First-principles data

| Crystal | Symmetry | Case | observed | Functional | Result |
|---|---|---|---|---|---|
| tetragonal Ca₃ZnO₄ | P4/mmm, No. 123 | - | - | r²SCAN | bulk modulus 123 GPa |
| chalcopyrite lithium indium ditelluride | - | temperature: 300, mass of: Li, mass: 23.0 | - | Boltzmann equation in r²SCAN, with Li's mass set to 23 | mean lattice thermal conductivity at 300 K by the Boltzmann equation in r2SCAN, with one element's mass changed 4.60 W/(m K); lattice thermal conductivity in its best direction at 300 K by the Boltzmann equation in r2SCAN, with one element's mass changed 5.72 W/(m K); lattice thermal conductivity in its worst direction at 300 K by the Boltzmann equation in r2SCAN, with one element's mass changed 4.03 W/(m K); ratio of the best direction's lattice thermal conductivity to the worst's at 300 K by the Boltzmann equation in r2SCAN, with one element's mass changed 1.42; mean lattice thermal conductivity with one isotope of each element at 300 K by the Boltzmann equation in r2SCAN, with one element's mass changed 4.67 W/(m K); mean width of the phonons, as a share of their frequency, at 300 K by the Boltzmann equation in r2SCAN, with one element's mass changed 1.24 % |
| tetragonal Fe₂NiB (310) surface | I-4, No. 82 | - | - | r²SCAN | surface energy 2.59 J/m2 |
| hexagonal La₃HfBi₅ | P6₃/mcm, No. 193 | - | - | r²SCAN+rVV10 | shear modulus 33 GPa; Young's modulus 84 GPa |
| pyrochlore lanthanum dititanate | - | - | La2Ti2O7 (P21): optical gap 4.05 eV (from a Tauc plot, at an unstated temperature, by diffuse reflectance, on a powder), density 5.6 g/cm³; La2Ti2O7 (monoclinic perovskite, P21): band gap 3.8 eV | HSE06 | computed least direct gap 4.47 eV; computed band gap with spin-orbit coupling 4.45 eV; density 5.75 g/cm³; energy above competing phases 60 meV/atom |
| rhombohedral KInCr₂O₈ | R-3, No. 148 | - | - | r²SCAN | energy of formation -1.93 eV/atom |
| orthorhombic LaNi₅Ge₂ (110) surface | Immm, No. 71 | no spin | - | r²SCAN | surface energy 1.30 J/m2 |
| rhombohedral Mg₄VO₅ | R-3m, No. 166 | - | - | r²SCAN+U | largest atomic moment 2.17 μB; magnetisation 0.00 T; lead of parallel spins over the best other order -284 meV per magnetic atom |
| Y6TeO12 | R-3 | - | - | r²SCAN+rVV10 | density 5.54 g/cm³; energy above competing phases -46 meV/atom; cohesive energy 6.75 eV/atom |
| cubic NiCu₃ | Pm-3m, No. 221 | - | - | r²SCAN | energy of formation 0.03 eV/atom |
| triclinic Gd₃AlO₆ | P-1, No. 2 | - | - | r²SCAN | net moment 0.00 μB/atom |
| tetragonal ordered Cd₀.₇₅Zn₀.₂₅Te | I-42m, No. 121 | - | - | r²SCAN with independent particles and HSE06's gap, at long wavelengths | long-wave birefringence by independent particles 0.003; long-wave refractive index by independent particles 2.68 |
| monoclinic CrTiTe₄ | C2/m, No. 12 | - | - | r²SCAN | density 6.04 g/cm³; energy above competing phases 16 meV/atom; cohesive energy 3.47 eV/atom; states at Fermi level 0.37 per eV per atom |
| monoclinic Ag₃ZnF₆ | P2₁/c, No. 14 | - | - | r²SCAN | share of the positive part of the expansion at 300 K that modes with a negative Grüneisen parameter cancel, by r2SCAN 16 %; mean linear thermal expansion at 300 K in the full quasi-harmonic approximation by r2SCAN 15.6 10⁻⁶/K; thermoelastic relaxation strength at 300 K by r2SCAN 12.84 parts per thousand |
| tetragonal VRh₄Pt₄ (110) surface | I4/mmm, No. 139 | - | - | r²SCAN | surface energy 2.09 J/m2 |
| tetragonal Re₃Ni₄ (001) surface | I4/mmm, No. 139 | no spin | - | r²SCAN | work function 4.39 eV |